As2 Ga2 In1 Sb1 (11-20) (P3m1), 4.2 Å thick; DFT (PBEsol); γ_surf 0.47 J/m²
MgPb (Pmma), (100) surface, 16.0 Å film; DFT (PBE); work function 3.77 eV
Cl6 Cu3 Li1 Na2 (P31m); PBE+U; enthalpy of mixing ΔH_mix from the P3m1 end members LiCuCl2 and NaCuCl2 -4.217 meV/atom
C1 Si5 (C2/m), neutral silicon-site vacancy (V_Si) (site 4 of 5), supercell size: 24 atoms, chemical potential limit: C-rich; DFT (PBEsol) (remark: doubtful: it includes the strain energy of another functional's geometry); energy of formation 2.37 eV
TlCl (Fm-3m); DFT (PBE); calculated largest spacing between adjacent energy levels near the Fermi level 2.558 eV; calculated HOMO-LUMO gap 2.558 eV; vs measured: TlCl (Pm-3m): band gap = 3.2 eV (single crystal, luminescence excitation spectra)
HfZr3S8 (P1); DFT (PBEsol); D_calc 5.064 g/cm³; mean distance to the closest neighbouring atom 2.512 Å; cell length a 6.005 Å; unit-cell parameter b 6.082 Å; cell length c 6.362 Å; average distance d_avg from Zr to the 7 nearest atoms 2.604 Å
As2 Li2 Mg3 S1 (P4/mmm), iodine on the sulfur site (I_S), 1-in-4 replacement; PET-MAD-S 1.6 (machine-learned potential); substitution energy 2.01 eV
N1 Nb1 (110) (I4_1md), 6.1 Å thick; HSE06 hybrid DFT; ionisation energy 3.13 eV
Hf2Si3C5 (P3m1), P substituting for C (site 5 of 5), 1 in 15; DFT (PBEsol) (remark: doubtful: the moment doesn't fit the electron count, so bands are partly filled on this k-mesh); net magnetic moment of the simulation cell (spin only) 0.682 Bohr magnetons; largest atomic spin magnetic moment 0.051 Bohr magnetons
Ge1 Lu1 O7 Sc1 Si1 (P1); MACE-MPA-0 (machine-learned potential); incompressibility 145 GPa
Hf1 S1 Se1 (P3m1), free-standing 2D crystal, 4 ML; PBE+D3(BJ); cleaving energy 0.42 J/m²
Ca1 Ga1 Ge1 H1 (P3m1), zinc on the gallium site (Zn_Ga), 1-in-9 replacement; DFT (PBEsol) (remark: doubtful: it includes the strain energy of another functional's geometry); substitution energy 0.47 eV
ordered CdTe0.75Se0.25 (P-43m); DFT (PBE); D_calc 5.472 g/cm³; mean distance to the closest neighbouring atom 2.774 Å; cell length a 6.515 Å; average distance d_avg from Te to the 4 nearest atoms 2.855 Å; average distance d_avg from Se to the 4 nearest atoms 2.725 Å
Cu6 Ir1 Rh1 (P-6m2), neutral copper-site vacancy (V_Cu) (site 2 of 2), 24 atoms/cell; DFT (PBEsol); mean outward relaxation of the nearest neighbours around the defect -0.024 Å; maximum change in position of a host atom 0.116 Å
wurtzite InSb (11-20) (P6_3mc), 9.4 Å thick; DFT (PBE); electron affinity (EA) 3.84 eV; vs measured: InSb (F-43m): electron affinity = 4.59 eV (300 K)
TaAsP (C2/m); MACE-MPA-0 (machine-learned potential); formation enthalpy -0.55 eV per atom
wurtzite MgO (11-20), 6.6 Å thick; vdW-DF-C09; electron affinity (EA) 2.32 eV; vs measured: MgO (Fm-3m): electron affinity = 1 eV
wurtzite GaP (11-20) (P6_3mc), 7.6 Å thick; r2SCAN meta-GGA (remark: doubtful: it includes the strain energy of another functional's geometry); γ_surf 0.79 J/m²; vs measured: GaP (F-43m): surface energy = 1.5 J/m² (single crystal, (110) face, indentation bend fracture)
Cr (Im-3m), (001) surface, 8.5 Å film; rev-vdW-DF2 (remark: doubtful); work function 4.35 eV; vs measured: Cr (bcc, Im-3m): work function = 4.45 eV
Cu3AgBr4 (P-43m); AM05; incompressibility 42 GPa
TiPdSi2 (Pmc21); DFT (PBE); cell length a 3.735 Å; unit-cell parameter b 4.803 Å; cell length c 6.686 Å; D_calc 5.828 g/cm³; mean distance to the closest neighbouring atom 2.465 Å; shortest nearest-neighbor distance 2.459 Å
Ge1 Ni1 Pt1 Si1 (010) (P2_1/m), 3.5 Å thick; DFT (PBEsol); work function 4.52 eV
As2Te3 (C2/m), sheet, 1 layer; PBEsol+D3; hole conductivity effective mass (directional harmonic mean) 0.290 m0
S1 Se5 Ti3, free-standing 2D crystal; r2SCAN meta-GGA; formation enthalpy -1.19 eV per atom